First-principles data

When rhombohedral Cs2 F1 I1 (R-3m) (at 6 GPa) is calculated with GGA-PBE, the ΔV/V_0 is -22.78 %. When orthorhombic Nb1 O3 Sr1 (Imma) is calculated with SevenNet-l3i5 (machine-learned potential), the formation enthalpy is -2.76 eV atom⁻¹. We ran rev-vdW-DF2 on a 2D form of Ge1 Sb2 Se4 (+0.75% biaxial strain in its plane) (remark: doubtful) and found that its electron affinity χ is 5.11 eV. When tetragonal Al8 Co3 Ni4 Rh1 (P4/mmm) is calculated with r²SCAN, the volume is 11.8 Å^3/atom. When monoclinic C3 Si5 (Pm) (+2% uniaxial strain along [100]) is calculated with r²SCAN, the DOS within ~0.2 eV of E_F is 0.128 states/eV per atom, the strain energy is 4.976 meV/atom and the uniaxial tensile stress (negative in compression) is 6.195 GPa. When trigonal Ag2 Li1 (P-3m1) is calculated with PET-OMAD-S (machine-learned potential), the lowest q = 0 optical phonon frequency ν_opt (minus sign if imaginary) is 59.49 cm^-1. When orthorhombic Mn2 O4 Zn1 (Imma) is calculated with GGA-PBE, the magnetization M is 0.29 Bohr magnetons per atom. When orthorhombic As2 Pb1 S4 (Pnma) (at 6 GPa) is calculated with PET-MAD-S 1.6 (machine-learned potential), the volume is 20.1 Å^3/atom. Experiment gives As2 Pb1 S4 (Pnma) at ambient pressure a volume of 23.16 Å³/atom (diffraction). When Hf4Si3Ge (Cmmm) (on the lattice of Ti4Si3Ge) is calculated with DFT-LDA, the mean nearest-neighbour distance is 2.592 Å and the mean distance between the hafnium site and the 12 closest atoms is 2.726 Å. When Ba2GaTaO6 (P4/mmm) is calculated with revPBE, the calculated energy gap is 1.22 eV. When TiTaNbC3 (P-3m1) (at 8 GPa) is calculated with SevenNet-0 (machine-learned potential), the volume is 10.7 Å^3/atom. When α-NaCoO2 (-4.5% uniaxial strain along [0001]) is calculated with GGA-PBEsol, the ⟨ε_⊥⟩ is 0.918 %. We ran DFT-LDA on L10 PtZn (P4/mmm) (-2% biaxial strain in the (001) plane) and found that its lowest q = 0 optical phonon frequency ν_opt (minus sign if imaginary) is 158.3 cm^-1. We ran GGA-PBEsol on tetragonal Al5 Bi1 P4 (I-4) and found that its bulk modulus B_0 is 76 GPa. When orthorhombic O3 Pb2 S1 Sr2 (Fmm2) (-1.6% biaxial strain in the (001) plane) is calculated with HSE06@PBE, the calculated minimum direct band gap is 1.604 eV. When La3FeAl2O9 (P4/mmm) is calculated with GGA-PBE, the DOS within ~0.4 eV of E_F is 0.181 states/eV per atom and the DOS spin polarization near E_F is -57.78 %.